## TiCu5 (F-43m, no. 216)
PET-OMAD-S (machine-learned potential) results
remark: without LO-TO splitting
highest zone-center phonon frequency: 407 cm⁻¹

## NbPt2Al5 (I4/mmm, no. 139)
DFT (PBEsol) results
remark: without LO-TO splitting
highest zone-center phonon frequency: 350 cm⁻¹

## Hf4Ru5In (P4/mmm, no. 123)
MACE-MPA-0 (machine-learned potential) results
remark: without LO-TO splitting
highest zone-center phonon frequency: 218 cm⁻¹

## CFN (I4mm, no. 107)
r2SCAN+D3(BJ) results
remark: without LO-TO splitting
highest zone-center phonon frequency: 2359 cm⁻¹

## Pd4Ag3Sn2 (C2/m, no. 12)
PET-OMat-S (machine-learned potential) results
remark: without LO-TO splitting
highest zone-center phonon frequency: 172 cm⁻¹

## C5H10CdN4O4S2 (P212121, no. 19), under an applied pressure of 4 GPa
CHGNet 0.3.0+D3(BJ) (machine-learned potential) results
remark: without LO-TO splitting
highest zone-center phonon frequency: 3325 cm⁻¹

## C8H18N2O4 (C2/m), at 4.5 GPa
rVV10 results
remark: without LO-TO splitting
highest zone-center phonon frequency: 3100 cm⁻¹

## La3NOS2 (C2/m)
MACE-MPA-0+D3(BJ) (machine-learned potential) results
remark: without LO-TO splitting
highest zone-center phonon frequency: 519 cm⁻¹

## Sr3In2Ge4 (C2/m, no. 12)
PET-OMAD-S (machine-learned potential) results
remark: without LO-TO splitting
highest zone-center phonon frequency: 192 cm⁻¹

## Cu6BiSn (P-6m2, no. 187)
HSE06 hybrid DFT results
remark: without LO-TO splitting
highest zone-center phonon frequency: 193 cm⁻¹

## SrAlGeH (P3m1, no. 156)
r2SCAN meta-GGA results
remark: without LO-TO splitting
highest zone-center phonon frequency: 1307 cm⁻¹
experiment: highest zone-centre phonon = 1220 cm⁻¹ (powder, FT-IR absorption in a KBr pellet)

## Co3Al3Si (R-3m, no. 166)
DFT (PBEsol) results
remark: without LO-TO splitting
highest zone-center phonon frequency: 446 cm⁻¹

## Sr2ZrAu3Sb4 (P-4m2, no. 115)
optPBE-vdW results
remark: without LO-TO splitting
highest zone-center phonon frequency: 191 cm⁻¹

## PN2Cl5 (P1, no. 1)
PET-MAD-S 1.6+D3(BJ) (machine-learned potential) results
remark: without LO-TO splitting
highest zone-center phonon frequency: 2441 cm⁻¹

## InBAsSb (P4/mmm, no. 123)
DFT-LDA results
remark: without LO-TO splitting
highest zone-center phonon frequency: 230 cm⁻¹

## La2TiN2S2 (I4/mmm)
PET-OMAD-S (machine-learned potential) results
remark: without LO-TO splitting
highest zone-center phonon frequency: 418 cm⁻¹